Computed values

GeSi$_2$N$_4$ (space group No. 11), -0.8% (001) biaxial strain
functional: PBE
longest N–neighbour distance in the first coordination sphere: 1.859 Å
relative change in the (001) interplanar spacing: 0.572 %

Sb2Te3 (space group Pnma)
functional: PBE+D3(BJ)
mean atomic volume: 31.6 Å3/atom
observed: Sb2Te3 (R-3m): volume 31.97 Å³/atom (302 K, diffraction)

AlZr$_4$N$_3$ (space group No. 194)
functional: SevenNet-l3i5 (machine-learned potential)
stiffness matrix element C44: 73.40 GPa

Ti$_2$WHfO$_8$ (space group No. 65)
functional: PBEsol
density of states within about 0.4 eV of the Fermi energy: 0.494 states/eV per atom
spin polarization near the Fermi level: 19.84 %
maximum spin magnetic moment on a single atom: 0.275 μB

MnRu2Co (space group P3m1), on the lattice of MnFe2Co
functional: LDA (VWN)
density of states within about 0.2 eV of the Fermi energy: 0.930 states/eV per atom
average v$_F$: 4.002 10⁵ m/s

GeSiO4 (space group Cmmm), +1.5% biaxial strain in the (001) plane
functional: GW (G0W0 from PBE)
calculated VBM–CBM gap: 5.31 eV

SnPbCs$_2$I$_6$ (space group No. 83), -3.6% (001) biaxial strain
functional: PBEsol
unit-cell parameter a: 8.252 Å
lattice parameter c: 6.429 Å
density ρ: 5.133 g/cc
nearest-neighbor distance averaged over all atoms: 3.223 Å
d$_{min}$(Cs–first shell): 3.793 Å
longest Cs–neighbour distance in the first coordination sphere: 4.126 Å

ordered Ge$_{0.25}$Sn$_{0.75}$O$_2$ (space group No. 12)
functional: PBE
mean atomic volume: 12.1 Å3/atom

PtNbS$_4$ (space group No. 10)
functional: LDA
formation energy: -0.80 eV atom⁻¹

Al$_6$Cu$_2$Mo$_2$Ta (space group No. 8), +1.6% (001) biaxial strain
functional: BLYP
density of states within about 0.4 eV of the Fermi energy: 0.467 states/eV per atom

PtAs2 (space group Pa-3)
functional: r2SCAN
density ρ: 10.56 g/cc
nearest-neighbor distance averaged over all atoms: 2.447 Å
unit-cell parameter a: 6.009 Å
average As-site bond length (4 nearest neighbors): 2.486 Å
observed: density 10.6 g/cm³ (sperrylite, printed as specific gravity), a = 5.94 Å (sperrylite, pyrite type, X-ray diffraction)

Al$_2$Mo$_3$Ti$_3$C$_4$ (space group No. 164), under 12 GPa pressure
functional: PET-OMat-S (machine-learned potential)
mean atomic volume: 11.9 Å3/atom

anatase TiO$_2$ (space group No. 141)
functional: r²SCAN+rVV10
electron effective mass m*: 0.61 m_e
observed: electron mass 1 m_e (anatase, smallest effective mass, slightly oxygen-deficient)

MnP-type FeAs (space group No. 62), under 10 GPa pressure
functional: PBE
longest Fe–neighbour distance in the first coordination sphere: 2.445 Å
relative volume change: -5.848 %

ordered Cd$_{0.5}$Zn$_{0.5}$Se$_{0.5}$S$_{0.5}$ (space group No. 25), -2% (001) biaxial strain
functional: PBE
mean atomic volume: 24.3 Å3/atom

CsCl-type MoTa
functional: PET-OMat-S (machine-learned potential)
formation energy: -0.18 eV atom⁻¹

AlIn$_2$N$_3$ (space group No. 36), +2% (001) biaxial strain
functional: PBE
unit-cell parameter a: 3.469 Å
lattice parameter b: 18.26 Å
lattice parameter c: 5.437 Å
density ρ: 5.758 g/cc
nearest-neighbor distance averaged over all atoms: 2.059 Å
d$_{min}$(Al–first shell): 1.919 Å

B2 MgAu (space group No. 221), uniaxially strained by +2.4% along [001]
functional: EAM (force field)
minimum optical phonon frequency ω$_{min}$ at the Γ point (imaginary modes negative): 252.3 1/cm

PdRb$_2$F$_6$ (space group No. 225)
functional: HSE06@PBE
calculated minimum direct energy gap: 4.489 eV

Cs2AgAlI6 (space group P4/mmm)
functional: PET-OMAD-S (machine-learned potential)
formation energy: -1.01 eV atom⁻¹

CuPt-ordered GaP$_{0.5}$As$_{0.5}$ (space group No. 160)
functional: r²SCAN+D3(BJ)
ΔE relative to the P3m1 ordered structure (33% unlike pairs): 0.079 meV per atom

ordered AlSe$_{0.5}$S$_{0.5}$ (space group No. 187)
functional: PET-OMat-S+D3(BJ) (machine-learned potential)
mean atomic volume: 22.9 Å3/atom

Ge$_2$SbInTe$_5$ (space group No. 156)
functional: rVV10
density ρ: 6.060 g/cc
nearest-neighbor distance averaged over all atoms: 3.010 Å
unit-cell parameter a: 4.344 Å
lattice parameter c: 17.10 Å
average In-site bond length (6 nearest neighbors): 3.072 Å
observed: Ge2SbInTe5 (trigonal, P-3m1): density 6.4356 g/cm³ (X-ray density from lattice parameters)

Zn$_3$S$_2$Se (space group No. 156), under biaxial strain of +2.4% in the (11-20) plane, other dimensions fixed
functional: PBE
remark: without LO-TO splitting
highest phonon wavenumber at q = 0 (without LO–TO splitting): 296 1/cm

YRu3Si2 (space group P6/mmm)
functional: PBEsol
mean atomic volume: 15.7 Å3/atom

ordered SrW$_{0.5}$Mo$_{0.5}$O$_3$ (space group No. 225)
functional: PBEsol
remark: doubtful
formation energy: -2.50 eV atom⁻¹

MnCuP (space group No. 129), [100] axis strained by +2.4%, remaining dimensions unchanged
functional: PBE
density of states within about 0.2 eV of the Fermi energy: 0.276 states/eV per atom
maximum spin magnetic moment on a single atom: 2.986 μB
strain energy: 3.021 meV per atom
uniaxial stress (+ tensile, − compressive): 3.576 GPa

InNiCo (space group No. 156)
functional: PET-OMat-S (machine-learned potential)
stiffness matrix element C11: 222.1 GPa
stiffness matrix element C12: 109.9 GPa
stiffness matrix element C13: 83.07 GPa
stiffness matrix element C33: 241.6 GPa
stiffness matrix element C44: 22.00 GPa

In2AlNAs2 (space group Imm2)
functional: LDA
mean atomic volume: 20.6 Å3/atom

ordered Ba$_{0.5}$Ca$_{0.5}$TiO$_3$ (space group No. 8), fixed BaSrTi$_2$O$_6$ cell
functional: HSE06
calculated minimum direct energy gap: 3.999 eV

Si$_2$P$_2$O (space group No. 36), -2% (001) biaxial strain
functional: MACE-MPA-0 (machine-learned potential)
mean atomic volume: 18.3 Å3/atom

InAl$_2$YN$_4$ (space group No. 10)
functional: PBE
mean atomic volume: 11.2 Å3/atom